compound	symmetry	case	method	atomic volume [Å³/atom]	experiment
ordered Ta0.25Nb0.75CoGe	#215	-	r²SCAN	15.2	-
Zn4Ag3	#139	-	HSE	16.0	-
Cu2ZnSiS2Te2	#5	biaxial ε∥ = -1.5%, (001) plane	HSE	21.9	-
GaB2As3	P3m1	-	MACE-MPA-0 (machine-learned potential)	16.7	-
KZn2Cd2As3	#166	-	mBEEF	24.5	-
Cu4ZnSn	#216	-	GGA-PBEsol	13.6	-
BaCu2HfSe4	#23	-	PET-OMAD-S (machine-learned potential)	25.5	-
CsNdSe2	R-3m	-	r²SCAN0	34.6	-
CeSnO4	#123	superlattice period 1 + 1	LDA	11.9	-
Pb3Zn2Te5	I-4m2	-	r²SCAN+rVV10	38.0	-
Ga4BAs5	#160	-0.5% axial strain in the [11-20] direction	PBE0	20.9	-
ScZr2MgN	P4/mmm	-	r²SCAN+D3(BJ)+SOC	18.1	-
HgScAu2Si2	#187	biaxial ε∥ = +1.5%, (0001) plane	HSE	18.6	-
BaCO3	#160	biaxial ε∥ = +0.5%, (0001) plane	HSEsol	14.6	unstrained BaCO3 (Pnma): volume 15.22 Å³/atom (diffraction)
In3TiRh4	P4/mmm	-	r²SCAN	16.0	-
Sr3CdC4N8	R-3m	-	r²SCAN	16.1	-
CaPd2Zn2	#139	-	OFR2	18.3	-
Li4CaN2	I41/amd	-	vdW-DF2	13.2	-
CaCoF6	R-3m	-	PET-OMat-S (machine-learned potential)	11.9	-
Sn2Bi2S5	#8	-	r²SCAN+SOC	26.9	-
ScTe	P4/nmm	-	optB88-vdW	25.8	ScTe (P63/mmc): volume 24.71 Å³/atom (293 K, diffraction)
VGaRu2	#123	-	MACE-MPA-0 (machine-learned potential)	13.7	-
Sc2HfZn6	P6/mmm	-	optB88-vdW	17.2	-
Si2GeSn	R3m	at 8 GPa	PET-OMAD-S (machine-learned potential)	21.7	-